| Compound | Symmetry | System | experiment | Method | Cell volume per atom [Å³ per atom] |
|---|---|---|---|---|---|
| BaSrCaFeO$_{5}$ | Imm2 | at a pressure of 4 GPa | - | PET-OMat-S (machine-learned potential) | 14.1 |
| V5Mo | C2/m | - | - | DFT (PBEsol) | 13.3 |
| Cd-Zr-Zn compound CdZrZn | P4/nmm | - | - | r2SCAN meta-GGA | 19.4 |
| francium bismuth bromide FrBiBr$_{6}$ | R-3 | +0.75% biaxial strain parallel to (11-20) | - | DFT (PBEsol) | 35.6 |
| wurtzite MgTe | P63mc | at 4 GPa | MgTe (P63mc) at ambient pressure: volume 33.00 Å³/atom (diffraction) | DFT-LDA | 30.0 |
| Pb5S3Te2 | I-4m2 | - | - | r2SCAN meta-GGA | 36.1 |
| RbSiH$_{2}$ | C2 | - | - | optB88-vdW | 23.3 |
| CsBaCO$_{3}$F | P-6m2 | - | - | r2SCAN+D4 | 19.7 |
| Pt-Ag-Cu compound PtAg$_{2}$Cu$_{3}$ | P2/m | - | - | SevenNet-l3i5 (machine-learned potential) | 14.5 |
| BeCdPo2 | Pmn21 | - | - | HSE06 hybrid DFT | 31.0 |
| ScInSb$_{2}$S$_{6}$ | R3m | -1.5% biaxial strain parallel to (0001) | - | r2SCAN+rVV10 | 22.7 |
| magnesium gallium selenide | P-42m | - | - | r2SCAN meta-GGA | 25.4 |
| strontium magnesium oxide SrMg$_{3}$O$_{4}$ | Cmmm | - | - | PET-OMAD-S (machine-learned potential) | 11.3 |
| Ga$_{2}$SSe$_{2}$ | Cm | - | - | SevenNet-0 (machine-learned potential) | 24.9 |
| Pd2Cu | P63/mmc | - | - | HSE06 hybrid DFT | 14.1 |
| CdHg3ZnSe5 | Imm2 | at 2 GPa | - | PET-OMAD-S (machine-learned potential) | 26.3 |
| HgAl2Se4 | P-42m | - | HgAl2Se4 (I-4): volume 24.99 Å³/atom (diffraction) | revTPSS | 26.0 |
| rutile-type zirconia | P4$_{2}$/mnm | - | ZrO2 (P21/c): volume 11.70 Å³/atom (diffraction) | DFT (PBEsol) | 12.7 |
| TiNbSi$_{4}$C$_{6}$ | Pmm2 | - | - | HISS | 11.2 |
| Mo-Ir compound MoIr$_{5}$ | Cmmm | - | - | r2SCAN meta-GGA | 14.4 |
| ordered Li$_{3}$Sb$_{0.5}$As$_{0.5}$ | P4/mmm | superlattice with 1/1 periodicity | - | WC | 15.8 |
| ScGe2GaSeS4 | Cm | - | - | DFT (PBEsol) | 20.2 |
| Al4BiSb3 | I4mm | - | - | HSE06+D3(BJ) | 25.4 |
| ScSbO$_{4}$ | C2/m | - | - | DFT (PBEsol) | 13.7 |
| RbGaSbH | P3m1 | - | - | r2SCAN+D3(BJ) | 25.7 |
| cesium potassium zinc antimonide Cs$_{2}$K$_{2}$ZnSb$_{2}$ | R-3m | - | - | DFT (PBEsol) | 45.6 |
| tetragonal silver gallium sulfide | - | uniaxial strain ε = +1.5% along [001] | unstrained AgGaS2 (I-42d): volume 21.15 Å³/atom (diffraction) | DFT-LDA | 20.4 |
| IrAuIn2 | Pmmm | - | - | SOGGA | 17.7 |
| ordered Pb$_{2}$Hg$_{0.5}$Zn$_{0.5}$Te$_{3}$ | P3m1 | - | - | B3LYP | 44.3 |
| ordered ZnSnAs$_{0.5}$Sb$_{0.5}$Bi | P1 | - | - | DFT (PBEsol) | 30.8 |
| La-Pd-Cu-Zn compound LaPdCuZn | R3m | -2.4% biaxial strain parallel to (11-20) | - | PET-OMat-S (machine-learned potential) | 19.8 |
| magnesium rhodium silicide MgRh$_{2}$Si | Fm-3m | - | - | r2SCAN+SOC | 13.2 |